Simulation summary

scheelite-type ZrSiO4, substitutional Cr impurity at the Si site, site fraction 1/8
functional: DD-RSH-CAM
theoretical widest gap near the Fermi level: 5.689 eV
theoretical gap between filled and empty levels: 5.689 eV
net spin moment of the cell: 2 μB
largest spin moment on one atom: 1.761 μB
experimental value: undoped ZrSiO4 (I41/amd): band gap = 7.1 eV (estimate from synchrotron-excited luminescence spectra)

PdSnS (P213), neutral S vacancy, 24-atom cell
functional: SOGGA
theoretical gap between filled and empty levels: 0.034 eV

ScZn2 (#189), neutral Zn vacancy (next to 3 Sc and 6 Zn), 27 atoms per supercell
functional: hybrid DFT (HSE06)
density of states within about 0.4 eV of the Fermi level: 0.441 states/eV per atom

Rb2AuCuTe2 (#12)
functional: hybrid DFT (HSE06)
energy of formation: -0.76 eV per atom

Hf3In4 (#127)
functional: DFT (r2SCAN)
density of states within about 0.4 eV of the Fermi level: 0.609 states/eV per atom

1T-PdS2
functional: r2SCAN+D3(BJ)
density of states within about 0.4 eV of the Fermi level: 0.289 states/eV per atom

SnPt2Se6, substitutional In impurity at the Sn site in a sheet, site fraction 1/4
functional: vdW-DF-cx
work function: 5.91 eV

Sc3Rh (#62)
functional: r2SCAN+SOC
remark: doubtful: it includes the strain energy of another functional's geometry
energy of formation: -0.58 eV per atom

Pd6Al5 (#12)
functional: r2SCAN+SOC
density of states within about 0.4 eV of the Fermi level: 0.365 states/eV per atom

ScFeSi (#129)
functional: DFT (r2SCAN)
density of states within about 0.2 eV of the Fermi level: 0.701 states/eV per atom
shear modulus (Hill average): 71.23 GPa
Young's modulus (Hill average): 179.6 GPa
elastic constant C11: 255.7 GPa
elastic constant C12: 82.53 GPa
elastic constant C13: 69.70 GPa

TeO2 (Fdd2), (010) surface, 7.9 Å film
functional: hybrid DFT (HSE06)
ionization potential: 7.11 eV

InAlSe3 (#160)
functional: HSEsol
theoretical band gap: 1.47 eV